DFT results

W3CrV8 [No. 12] | DFT-PBEsol | density: 10.36 g/cm³ | mean distance to the nearest neighbour: 2.535 Å | lattice constant a: 8.632 Å | lattice constant b: 6.011 Å | lattice constant c: 6.606 Å | β of the conventional cell: 108.9 °
CoPdNi2 [P4/mmm] | DFT (r2SCAN) | density: 9.844 g/cm³ | mean distance to the nearest neighbour: 2.561 Å | lattice constant a: 3.636 Å | lattice constant c: 3.608 Å | mean distance from the Co site to its 12 nearest neighbours: 2.564 Å
CuAuNa2Se2 [No. 12] | DFT (r2SCAN) | density: 5.073 g/cm³ | mean distance to the nearest neighbour: 2.527 Å | lattice constant a: 14.04 Å | lattice constant b: 4.281 Å | lattice constant c: 5.060 Å | β of the conventional cell: 90.68 °
Zn2Y [No. 74] | DFT-PBEsol | density: 6.364 g/cm³ | mean distance to the nearest neighbour: 2.691 Å | lattice constant a: 4.403 Å | lattice constant b: 7.028 Å | lattice constant c: 7.409 Å | mean distance from the Y site to its 16 nearest neighbours: 3.245 Å
GaAlP2 [No. 115], SL with (m, n) = (2, 2) | DFT (r2SCAN) | density: 3.227 g/cm³ | mean distance to the nearest neighbour: 2.366 Å | lattice constant a: 3.866 Å | lattice constant c: 10.93 Å | mean distance from Ga to its 4 nearest neighbours: 2.365 Å | mean distance from Al to its 4 nearest neighbours: 2.369 Å
Ta4CN3 [No. 6] | DFT (r2SCAN) | density: 13.64 g/cm³ | mean distance to the nearest neighbour: 2.058 Å | lattice constant a: 5.302 Å | lattice constant b: 3.066 Å | lattice constant c: 6.091 Å | β of the conventional cell: 106.9 °
Ti3ZrF8 [No. 160] | HSE06+D3 | density: 4.411 g/cm³ | mean distance to the nearest neighbour: 2.099 Å | lattice constant a: 5.774 Å | lattice constant c: 15.13 Å | mean distance from Ti to its 6 nearest neighbours: 2.096 Å | mean distance from Zr to its 6 nearest neighbours: 2.164 Å
IrNbSi2 [No. 26] | DFT (r2SCAN) | density: 9.767 g/cm³ | mean distance to the nearest neighbour: 2.414 Å | lattice constant a: 3.954 Å | lattice constant b: 4.653 Å | lattice constant c: 6.308 Å | mean distance from the Nb site to its 7 nearest neighbours: 2.607 Å
CuMn3 [No. 221] | DFT-PBEsol | density: 8.975 g/cm³ | mean distance to the nearest neighbour: 2.463 Å | lattice constant a: 3.483 Å | mean distance from the Cu site to its 12 nearest neighbours: 2.463 Å
SnRbTe2F [No. 11] | DFT (r2SCAN) | density: 5.122 g/cm³ | mean distance to the nearest neighbour: 2.596 Å | lattice constant a: 8.517 Å | lattice constant b: 4.313 Å | lattice constant c: 8.656 Å | β of the conventional cell: 102.7 °
Rb2SeCl6 [No. 225] | DFT (r2SCAN) | density: 3.023 g/cm³ | mean distance to the nearest neighbour: 2.668 Å | lattice constant a: 10.05 Å | mean distance from the Se site to its 6 nearest neighbours: 2.414 Å; vs measured: density 3.07 g/cm³ (cubic I1_1), a = 10 Å (K2PtCl6 type (J1_1))
Na2ScO6Br [R-3] | hybrid DFT (HSE06) | density: 4.117 g/cm³ | mean distance to the nearest neighbour: 1.907 Å | lattice constant a: 5.349 Å | lattice constant c: 13.03 Å | mean distance from the Br site to its 6 nearest neighbours: 1.755 Å
K3H2F [P-3m1] | DFT (r2SCAN) | density: 1.819 g/cm³ | mean distance to the nearest neighbour: 2.745 Å | lattice constant a: 3.904 Å | lattice constant c: 9.565 Å | mean distance from the K site to its 6 nearest neighbours: 2.762 Å
IrPbNaH6 [No. 156] | DFT (r2SCAN) | density: 6.706 g/cm³ | mean distance to the nearest neighbour: 1.848 Å | lattice constant a: 4.957 Å | lattice constant c: 4.985 Å | mean distance from the Na site to its 9 nearest neighbours: 2.489 Å
NiMn2Pt6Fe3 [No. 12] | DFT-PBEsol (remark: not the ground state) | density: 15.37 g/cm³ | mean distance to the nearest neighbour: 2.633 Å | lattice constant a: 7.674 Å | lattice constant b: 7.355 Å | lattice constant c: 6.089 Å | β of the conventional cell: 108.7 °
Re3FeTiSc [No. 160] | DFT (r2SCAN) | density: 12.24 g/cm³ | mean distance to the nearest neighbour: 2.710 Å | lattice constant a: 5.136 Å | lattice constant c: 12.61 Å | mean distance from Fe to its 6 nearest neighbours: 2.571 Å | mean distance from Re to its 6 nearest neighbours: 2.569 Å
NbV3N4 [No. 25] | DFT-PBEsol | density: 6.986 g/cm³ | mean distance to the nearest neighbour: 2.061 Å | lattice constant a: 2.780 Å | lattice constant b: 5.370 Å | lattice constant c: 4.804 Å | mean distance from the V site to its 6 nearest neighbours: 2.075 Å
SrCaAg2Cu2Si4 [C222] | DFT (r2SCAN) | density: 5.319 g/cm³ | mean distance to the nearest neighbour: 2.584 Å | lattice constant b: 10.21 Å | mean distance from Sr to its 16 nearest neighbours: 3.264 Å | mean distance from Ca to its 16 nearest neighbours: 3.256 Å
Heusler InCu2Lu [No. 225] | DFT (r2SCAN) | density: 10.12 g/cm³ | mean distance to the nearest neighbour: 2.811 Å | lattice constant a: 6.492 Å | mean distance from the Cu site to its 8 nearest neighbours: 2.811 Å; vs measured: a = 6.509 Å (diffraction)
TiZr [No. 123] | DFT-PBEsol | density: 5.941 g/cm³ | mean distance to the nearest neighbour: 3.004 Å | mean distance from Zr to its 12 nearest neighbours: 3.019 Å | mean distance from Ti to its 12 nearest neighbours: 3.019 Å
Lu2TeSeH2 [P-6m2], 2 + 2 superlattice | DFT (r2SCAN) | density: 9.162 g/cm³ | mean distance to the nearest neighbour: 2.461 Å | lattice constant a: 3.822 Å | lattice constant c: 16.00 Å | mean distance from Te to its 12 nearest neighbours: 3.043 Å | mean distance from Se to its 12 nearest neighbours: 2.916 Å
MgZn2BaSi2O8 [No. 147] | hybrid DFT (HSE06) | density: 4.836 g/cm³ | mean distance to the nearest neighbour: 1.801 Å | lattice constant a: 5.149 Å | lattice constant c: 7.127 Å | mean distance from the Zn site to its 4 nearest neighbours: 1.974 Å
Zr2Ta2GeSi [No. 99] | DFT (r2SCAN) | density: 9.985 g/cm³ | mean distance to the nearest neighbour: 2.631 Å | lattice constant a: 3.787 Å | lattice constant c: 7.480 Å | mean distance from the Zr site to its 8 nearest neighbours: 2.754 Å
Ga2In2Sb3As [No. 156] | DFT (r2SCAN) | density: 5.511 g/cm³ | mean distance to the nearest neighbour: 2.667 Å | lattice constant a: 4.397 Å | lattice constant c: 14.57 Å | mean distance from the Sb site to its 4 nearest neighbours: 2.734 Å